Computed values

At the PBE+U level, Al4Eu3Pt4 [Cmcm] shows a mean atomic volume of 22.2 Å3/atom. At the vdW-DF3-opt1 level, AuSbTe2 [Cmmm] shows a mean atomic volume of 26.8 Å3/atom. According to GGA-PBEsol, V5Zr4 [I4/mmm] has a total magnetic moment per atom of 0.03 μ_B/atom. At the HSE level, MnCN2 (manganese(II) carbodiimide) [P63/mmc] (remark: not the ground state) shows a mean atomic volume of 11.8 Å3/atom. According to SevenNet-0 (machine-learned potential), Co2FeRu5 [Cmmm] (remark: not the ground state; doubtful: it relaxed to a cell whose proportions differ from the given one's by over 8%; without LO-TO splitting) has a highest-frequency Γ mode without LO–TO splitting of 240 cm-1. At the r²SCAN level, Ni2VAl [Fm-3m] shows a calculated bandgap of 0.00 eV. Measurements on it find a band gap of 0 eV (Heusler, a metal, no gap). According to HSE, BaO5SrY2 [P-1] ((001) plane strained biaxially by +1.5%, remaining dimensions unchanged) has a calculated bandgap of 4.61 eV. According to HSE, PbTh [Pm-3m] has a density of electronic states g(E) within roughly 0.2 eV on either side of the Fermi level of 1.431 states/eV per atom. At the r2SCAN+rVV10 level, Cu2MnRh5 [I4/mmm] (+1.6% isotropic strain within the (100) plane) shows a total magnetic moment per atom of 0.33 μ_B/atom. According to r2SCAN0, CdO (cadmium monoxide) [P63mc] (at 8 GPa) has a calculated minimum direct band gap of 1.880 eV. In experiments on CdO (Fm-3m) at ambient pressure, the smallest direct gap is 2.2 eV. At the GGA-PBEsol level, Ag2HgS3SeSn [Pc] shows a calculated bandgap of 0.00 eV. At the HSE level, Ag2HgSSnTe3 [Cm] (+0.8% isotropic strain within the (010) plane) shows a calculated bandgap of 0.46 eV. At the r²SCAN level, Au3Cu7 [C2/m] (+1.2% uniaxial strain along [100]) shows a mean atomic volume of 13.4 Å3/atom. At the HSE level, Be4Se5TeZn2 [P3m1] (+1% isotropic strain within the (0001) plane) shows a unit-cell edge length a of 3.854 Å, a lattice constant c of 18.86 Å, a density of 4.718 g cm⁻³, a mean nearest-neighbor separation of 2.290 Å, a shortest center-to-vertex distance in the Te coordination polyhedron of 2.395 Å and a longest Te–neighbour distance in the first coordination sphere of 2.632 Å. According to HISS+SOC, Ba2IrO4 [I4/mmm] (-1% isotropic strain within the (001) plane) has a calculated bandgap of 0.00 eV. When Ba2IrO4 (I4/mmm) is measured, the band gap is 0.11 eV (film, 295 K, optical absorption edge). At the r²SCAN level, TiRuRhAl [F-43m] (-2.4% biaxial strain in the (110) plane) shows a density of electronic states g(E) within roughly 0.2 eV on either side of the Fermi level of 0.042 states/eV per atom, an E_strain of 24.77 meV/atom and a mean biaxial stress (tension positive) of -12.12 GPa.